Simulation summary

Li3SbS3 in R-3, neutral Sb interstitial, 28-atom cell by BLYP → calculated widest gap near the Fermi level 0.795 eV, calculated gap between filled and empty levels 0.000 eV
SnGeTe2 in P4/mmm, (110) surface, 6.1 Å film by DFT-PBEsol → electron affinity 3.61 eV
D022-TiGa3 in I4/mmm, (100) surface, 5.6 Å film by SevenNet-l3i5 (machine-learned potential) → surface energy 1.22 J/m2
TaHfCo3Ga in P-6m2 by AM05 → calculated band gap 0.00 eV
molybdenum ditelluride in P2_1/m by PBE+D3(BJ) → volume 24.0 Å³/atom [observed: MoTe2 (P63/mmc): volume 24.96 Å³/atom (diffraction)]
ThCoSn in P-62m, In substituting for Sn, 1 in 9 by DFT (LDA) (remark: doubtful: it includes the strain energy of another functional's geometry) → substitution energy 0.40 eV
Al2CuNi in P4/mmm, Al_Ni (q = 0), 32-atom cell by AM05 → density of states within about 0.4 eV of the Fermi level 0.233 states/eV per atom
fcc nickel by LDA (VWN) → magnetic moment 0.61 μB/atom [observed: saturation moment per atom 0.6 μB (bulk value)]
hafnium silicate in I4_1md by DFT (r2SCAN) → calculated band gap 3.97 eV [observed: HfSiO4 (amorphous): band gap 6.0 eV]
SnCu2Li in P6_3/mmc, (10-10) surface, 10.9 Å film by PET-MAD-S 1.6 (machine-learned potential) → surface energy 1.52 J/m2
SiGeO4 in P-42_1m, (100) surface, 6.5 Å film by PBE+D3(BJ) (remark: doubtful: it includes the strain energy of another functional's geometry) → surface energy 1.23 J/m2
InTlLa2Li4 in R-3m, Zn_Tl, 1 in 4 by DFT-PBE → lattice constant a 5.031 Å, lattice constant c 24.65 Å, mean distance from the doped site to its 8 nearest neighbours 3.062 Å, change in volume per atom -0.547 %
Hg3Bi2S2Cl8 in C2/m, Pb substituting for Bi, 16.7% Pb by r2SCAN+D3(BJ) → lattice constant a 13.03 Å, lattice constant b 7.425 Å, lattice constant c 9.294 Å, mean distance from the doped site to its 7 nearest neighbours 2.827 Å, change in volume per atom -0.049 %
rhombohedral tricalcium silicate, N_O (site 1 of 9), 1 in 15 by DFT (r2SCAN) → calculated widest gap near the Fermi level 3.634 eV, calculated gap between filled and empty levels 0.000 eV
AlAg2Sc in Fm-3m, v_Ag (q = 0), 32-atom cell, from the pure elements by PET-MAD-S 1.6 (machine-learned potential) → formation energy 0.71 eV
Ga4Se3S in P3m1, Zn_Ga (site 4 of 4), under +2% of biaxial strain in the (0001) plane, 1 in 16 by PBE+D3(BJ) → lattice constant a 3.813 Å, lattice constant c 15.26 Å, mean distance from the doped site to its 4 nearest neighbours 2.443 Å, change in volume per atom -1.852 %
SnNbS4, Al_Sn in a sheet, 16.7% Al by DFT-PBEsol → work function 5.65 eV
cerium trialuminide in Pm-3m by PBEsol+D3(BJ) (remark: doubtful) → density of states within about 0.2 eV of the Fermi level 1.602 states/eV per atom, mean Fermi velocity 1.946 10⁵ m/s
TiAu2 in I4/mmm, Zr substituting for Ti, 1 in 9 by DFT-PBEsol → substitution energy -0.34 eV
Ga5CoY in P4/mmm, Mn_Co, 1 in 4 by DFT-PBE → density of states within about 0.4 eV of the Fermi level 0.380 states/eV per atom, spin polarisation near the Fermi level -8.81 %, net spin moment of the cell 1.12 μB, largest spin moment on one atom 1.478 μB
B3N2As in Imm2, (100) surface, 7.1 Å film by MACE-MPA-0 (machine-learned potential) → surface energy 0.08 J/m2
CuS in Cmcm, (001) surface, 21.1 Å film by DFT-PBEsol (remark: doubtful: it includes the strain energy of another functional's geometry) → surface energy 0.76 J/m2
Zn2PBr in R3m, As_P, under +1% of biaxial strain in the (0001) plane (on the ordered crystal's own axes), 1 in 7 by DFT-PBE → substitution energy 0.20 eV
Zn2SSe in P-4m2, neutral Zn vacancy, under +3% of biaxial strain in the (001) plane, 32-atom cell by DFT-PBE → mean outward shift of the defect site's first shell of neighbours -0.011 Å, largest shift of a host atom 0.097 Å
Sn3Si2GeO12 in P2 by rigid-ion Morse (force field) → bulk modulus 19 GPa
MgAgAs-type PbAuY, (110) surface, 14.3 Å film by DFT (r2SCAN) → calculated band gap 0.00 eV
AlYN2 in R3m, (11-20) surface, 6.8 Å film by DFT-PBE → mean distance to the nearest neighbour 1.957 Å, distance between the film's outermost nuclei 5.548 Å, shortest distance between two atoms 1.845 Å
Cd4Se2STe in Amm2 by Stillinger-Weber (force field) → bulk modulus 52 GPa
GaInPAs in R3m, (11-20) surface, 8.1 Å film by hybrid DFT (HSE06) → calculated smallest direct gap 2.033 eV
Al2Ta3TiC2 in P3m1, v_Ti (q = 0), 32-atom cell, from the pure elements by vdW-DF-C09 (remark: doubtful: it includes the strain energy of another functional's geometry) → formation energy 5.15 eV
wurtzite zinc selenide, (11-20) surface, 8.1 Å film by r2SCAN+D4 (remark: doubtful: it includes the strain energy of another functional's geometry) → surface energy 0.47 J/m2 [observed: ZnSe (F-43m): surface energy 0.6 J/m² ((110) face, fracture energy, fracture experiments)]
Mg2PbI3Br3 in Pm by PBE+D3(BJ) → hole mass (harmonic mean over directions) 1.426 m_e, energy of mixing from PbMg2I6 and PbMg2Br6 in the R3m structure 7.686 meV/atom